Simulation summary

We ran DD-r2SCANH on Ga<sub>5</sub>AlP<sub>2</sub>As<sub>4</sub> (space group No. 146) (+3.6% uniaxial strain along [1-100], other dimensions held) and found that its computed bandgap is 1.39 eV. We ran GGA-PBEsol on MgZnCd2TeSe3 (space group Cm) (remark: doubtful) and found that its static dielectric constant is 10.5. When GaAl<sub>3</sub>N<sub>2</sub>P<sub>2</sub> (space group No. 156) (+1.5% biaxial strain in the (0001) plane) is calculated with vdW-DF2 (remark: without LO-TO splitting), the maximum zone-center phonon frequency (no LO-TO splitting) is 653 cm⁻¹. When Sr2AuO4 (space group I4/mmm) (on the lattice of Sr2CuO4) is calculated with GGA-PBEsol, the lowest zone-centre optic mode frequency (negative when imaginary) is 87.81 cm⁻¹. We ran r²SCAN on rocksalt magnesium telluride (at 1 GPa) and found that its computed E<sub>g</sub> (direct) is 2.895 eV. As measured, MgTe (F-43m) at ambient pressure has a band gap of 3.6 eV. When ScGa2AlN4 (space group P-4m2) is calculated with optB88-vdW, the harmonic average of the effective mass of holes over crystal directions is 0.907 m_0, the shear modulus (VRH average) is 71.88 GPa, the Young's modulus (Voigt–Reuss–Hill average) is 188.8 GPa, the elastic stiffness coefficient c<sub>11</sub> is 319.3 GPa and the elastic stiffness coefficient c<sub>12</sub> is 52.81 GPa. When PdCd (space group No. 62) is calculated with GGA-PBEsol, the lowest zone-centre optic mode frequency (negative when imaginary) is 69.75 cm⁻¹. When Y<sub>2</sub>TeH<sub>4</sub> (space group No. 166) is calculated with MACE-MPA-0 (machine-learned potential), the lowest zone-centre optic mode frequency (negative when imaginary) is 97.65 cm⁻¹. We ran GGA-PBEsol on Cs<sub>2</sub>Pb<sub>2</sub>O<sub>3</sub> (space group No. 199) and found that its maximum phonon frequency at Γ (simulation cell) is 574.5 cm⁻¹. When TiIrPtNi (space group No. 47) is calculated with LAK (remark: doubtful: it includes the strain energy of another functional's geometry), the formation enthalpy is -0.72 eV/atom. We ran HSE on W<sub>2</sub>V<sub>4</sub>C<sub>5</sub>Si (space group No. 156) and found that its average DOS within approximately ±0.4 eV of the Fermi level is 0.443 states/eV per atom. We ran GGA-PBEsol on Ga<sub>4</sub>PAs<sub>2</sub>Sb (space group No. 82) and found that its incompressibility is 67 GPa. When Y<sub>2</sub>GaTe (space group No. 166) is calculated with optB88-vdW, the average DOS within approximately ±0.2 eV of the Fermi level is 0.460 states/eV per atom and the average electron speed at the Fermi level is 4.756 10⁵ m/s. We ran PET-MAD-S 1.6 (machine-learned potential) on HgInF<sub>5</sub> (space group No. 63) and found that its maximum phonon frequency at Γ (simulation cell) is 531.0 cm⁻¹. We ran PET-MAD-S 1.6+D3(BJ) (machine-learned potential) on aluminum orthoniobate (space group No. 13) (-1% biaxial strain in the (100) plane) and found that its E<sub>strained</sub> − E<sub>unstrained</sub> is 2.078 meV/atom and its ⟨σ<sub>∥</sub>⟩ (tension positive) is -3.264 GPa. We ran GGA-PBEsol on ScGeSb (space group No. 129) and found that its elastic stiffness coefficient c<sub>33</sub> is 141.9 GPa, its elastic stiffness coefficient c<sub>44</sub> is 58.99 GPa, its Drude plasma energy ħω_p averaged over directions is 5.369 eV, its bare in-plane plasma frequency ω<sub>p</sub>,ab is 6.121 eV, its direction-averaged resistivity scaling figure of merit (ρ<sub>0λ</sub>) is 11.21 10⁻¹⁶ Ω m² and its resistivity–mean free path product in the basal plane is 9.046 10⁻¹⁶ Ω m².